At the PBE level, half-Heusler MgAuSn (F-43m) shows a magnetic moment per atom of 0.00 Bohr magnetons per atom. At the PBE level, YNi2 (P6/mmm) shows a magnetic moment per atom of 0.00 Bohr magnetons per atom. According to PBE, MgCuCsF<sub>6</sub> (Imma, orthorhombic) has a theoretical minimum direct energy gap of 0.82 eV. At the r2SCAN level, Cu2TcO4Cl3 (P21) shows an enthalpy of formation of -1.03 eV/atom. At the r²SCAN+U level, NiMnO3 (Cmmm) shows a site magnetic moment (max.) of 2.70 μB, a μ_0M_s of 0.49 T and an energy by which FM order is favored over the best competing order of -17 meV per magnetic atom. Experimentally, NiMnO3 (R-3) has an ordered moment of 2.2 μB (for Mn, neutron diffraction). Experimentally, NiMnO3 (ilmenite, R-3) has a saturation magnetisation of 0.126 T (298 K). At the r2SCAN level, Ga<sub>3</sub>ZnAsTe<sub>4</sub> (P1, triclinic) shows an atomic volume of 28.9 A^3/atom. At the r²SCAN+U level, Co<sub>4</sub>Rb<sub>3</sub>O<sub>8</sub> (C2, monoclinic) shows a theoretical density of 4.00 g/cm3. At the r2SCAN level, wurtzite MnTe shows an atomic volume of 31.5 A^3/atom. When MnTe (P63/mmc) is measured, the volume is 25.20 Å³/atom (diffraction).